DFT results

Li2TaNbN4 (space group C2/m) by GGA-PBE => calculated lowest direct band-gap energy E$_{dir}$ 1.151 eV
TlKPb$_{2}$I$_{6}$ (space group P4/mmm) by r²SCAN => calculated lowest direct band-gap energy E$_{dir}$ 1.677 eV
WSeTe (space group P$\bar{3}$m1) by HSE06@PBE => calculated lowest direct band-gap energy E$_{dir}$ 1.805 eV
Ga$_{2}$Al$_{2}$As$_{3}$Sb (space group Pm) by r²SCAN => calculated lowest direct band-gap energy E$_{dir}$ 1.019 eV
Mo3WS8 (space group Imm2), -1% biaxial strain in the (010) plane by r2SCAN+rVV10 => calculated lowest direct band-gap energy E$_{dir}$ 1.656 eV
indium(II) sulfide (space group C2/m) by LDA => calculated lowest direct band-gap energy E$_{dir}$ 1.321 eV [lab value: InS (orthorhombic, Pnnm): smallest direct gap 2.58 eV (single crystal, 10 K, optical absorption)]
HfSnS$_{4}$ (space group P3m1), biaxially strained by +2% in the (0001) plane by PBE+D3(BJ) => calculated lowest direct band-gap energy E$_{dir}$ 1.666 eV
SiO2 (space group Pna21), +0.8% uniaxial strain along [001] by optB88-vdW => calculated lowest direct band-gap energy E$_{dir}$ 5.958 eV [lab value: unstrained SiO2 (P42/mnm): optical gap 8.75 eV (single crystal, 290 K, optical absorption threshold)]
diindium trisulfide (space group R$\bar{3}$c) by GGA-PBE => calculated lowest direct band-gap energy E$_{dir}$ 0.463 eV [lab value: In2S3 (β, I41/amd): smallest direct gap 2.03 eV (300 K, optical)]
molybdenum dioxydibromide (space group Cc), [001], [010] shear strain component = +3% by HSE06@PBE => calculated lowest direct band-gap energy E$_{dir}$ 2.314 eV
GeSiC2 (space group P-6m2) by r2SCAN+rVV10 => calculated lowest direct band-gap energy E$_{dir}$ 1.896 eV
Rb$_{4}$SnS$_{4}$ (space group P$\bar{4}$3m), cell parameters taken from Cs$_{4}$SnS$_{4}$ by PBE0@PBE => calculated lowest direct band-gap energy E$_{dir}$ 3.665 eV
MgSiSb$_{2}$ (space group Pna2$_{1}$) by HSE06@PBE => calculated lowest direct band-gap energy E$_{dir}$ 1.527 eV
defect chalcopyrite cadmium indium telluride (space group I$\bar{4}$) by PBEsol0 => calculated lowest direct band-gap energy E$_{dir}$ 2.082 eV [lab value: smallest direct gap 1.25 eV (293 K, unpolarized, optical absorption)]
Y$_{2}$ScBiO$_{6}$ (space group R3) by PBEsol0 => calculated lowest direct band-gap energy E$_{dir}$ 4.873 eV
β-Ge3N4 (space group P63/m) by HSE => calculated lowest direct band-gap energy E$_{dir}$ 3.237 eV
antifluorite dirubidium selenide (space group Fm$\bar{3}$m) by PBE0 => calculated lowest direct band-gap energy E$_{dir}$ 3.814 eV
rutile TiO2 (space group P42/mnm), +3% uniaxial strain along [001], other dimensions held by HSE => calculated lowest direct band-gap energy E$_{dir}$ 3.304 eV [lab value: unstrained TiO2 (rutile, P42/mnm): smallest direct gap 3.2 eV]
YAlN$_{2}$ (space group P4/mmm) by LDA (VWN) => calculated lowest direct band-gap energy E$_{dir}$ 0.503 eV
ZrSiO4 (space group I41/amd), +0.5% biaxial strain in the (100) plane by GGA-PBEsol => calculated lowest direct band-gap energy E$_{dir}$ 4.923 eV
Li$_{4}$TiCO$_{6}$ (space group C2) by LDA => calculated lowest direct band-gap energy E$_{dir}$ 4.116 eV
WSSe (space group P$\bar{6}$m2), cell parameters taken from ReSSe by PBE+D3(BJ) => calculated lowest direct band-gap energy E$_{dir}$ 1.170 eV [lab value: WSSe (alloy, P63/mmc): optical gap 1.77 eV (1 layer, micro-photoluminescence peak)]
CuAg$_{2}$TeS$_{3}$I (space group Cm) by mBJ => calculated lowest direct band-gap energy E$_{dir}$ 1.367 eV
CdMg$_{3}$O$_{4}$ (space group P$\bar{4}$m2) by PBE0@PBE => calculated lowest direct band-gap energy E$_{dir}$ 3.910 eV
Sn$_{2}$GeSi (space group P$\bar{4}$m2), under uniaxial strain of +0.5% in the [110] direction by r²SCAN => calculated lowest direct band-gap energy E$_{dir}$ 0.240 eV
Sn5Ge3O8 (space group Cm) by HSE06@PBE => calculated lowest direct band-gap energy E$_{dir}$ 2.219 eV
Pb4Zr2Sb2O13 (space group Imm2) by r²SCAN => calculated lowest direct band-gap energy E$_{dir}$ 2.548 eV
yttrium orthotantalate (space group P$\bar{4}$m2), cell parameters taken from InTaO$_{4}$ by GW (G0W0@PBE) => calculated lowest direct band-gap energy E$_{dir}$ 4.325 eV [lab value: unstrained YTaO4 (C2/c): band gap 5.0 eV (transmittance)]
rock-salt lead monotelluride (space group Fm$\bar{3}$m) by HSEsol => calculated lowest direct band-gap energy E$_{dir}$ 1.154 eV [lab value: smallest direct gap 0.32 eV (rocksalt, 300 K)]
Zr$_{3}$Si$_{3}$N$_{8}$ (space group R3), -4.5% (0001) biaxial strain, out-of-plane dimension fixed by TPSS => calculated lowest direct band-gap energy E$_{dir}$ 2.893 eV
HgGa2S4 (space group Ama2), +2.4% biaxial strain in the (001) plane by HSE06@PBE => calculated lowest direct band-gap energy E$_{dir}$ 1.581 eV [lab value: unstrained HgGa2S4 (thiogallate, I-4): smallest direct gap 2.84 eV (300 K, optical)]
LiInCo$_{4}$Se$_{8}$ (space group F$\bar{4}$3m) by HSE (remark: doubtful: the step to a band edge, which was taken from another method's bands, may not hold here) => calculated lowest direct band-gap energy E$_{dir}$ 1.593 eV